Calculated properties

When PbHfO3 (Pbam) is measured, the volume is 13.97 Å³/atom (diffraction). We ran revTPSS on cubic PbHfO3 (Pm-3m) (started as Pm-3m) and found that its volume is 14.0 Å³/atom. We ran PBE on Hf2SnSiO8 (No. 65) and found that its volume is 11.4 Å³/atom. We ran PET-OMat-S (machine-learned potential) on Ba2TiVO6 (No. 123) and found that its volume is 13.0 Å³/atom. We ran PBEsol on CrMoN2 (P-3m1) and found that its volume is 8.9 Å³/atom. When TiGeO4 (No. 65) is calculated with PBE, the volume is 10.3 Å³/atom. When ordered AlP0.75As0.25 (No. 160) is calculated with PET-MAD-S 1.6 (machine-learned potential), the volume is 21.1 Å³/atom. We ran SevenNet-0 (machine-learned potential) on Pt3Ga7 (No. 229) and found that its volume is 17.7 Å³/atom. We ran PBE on CoCuAl5 (Cm) and found that its volume is 14.3 Å³/atom. When Bi2InGaO6 (No. 187) (at 3 GPa) is calculated with PBEsol, the volume is 14.1 Å³/atom. When CdZnSe2 (Cm) (-1.6% biaxial strain in the (001) plane) is calculated with PBEsol, the volume is 24.8 Å³/atom. When W3MoGeSi7 (No. 8) (+2.4% biaxial strain in the (001) plane) is calculated with r2SCAN, the volume is 14.2 Å³/atom. We ran PBE on PrZn5 (No. 191) and found that its volume is 18.1 Å³/atom.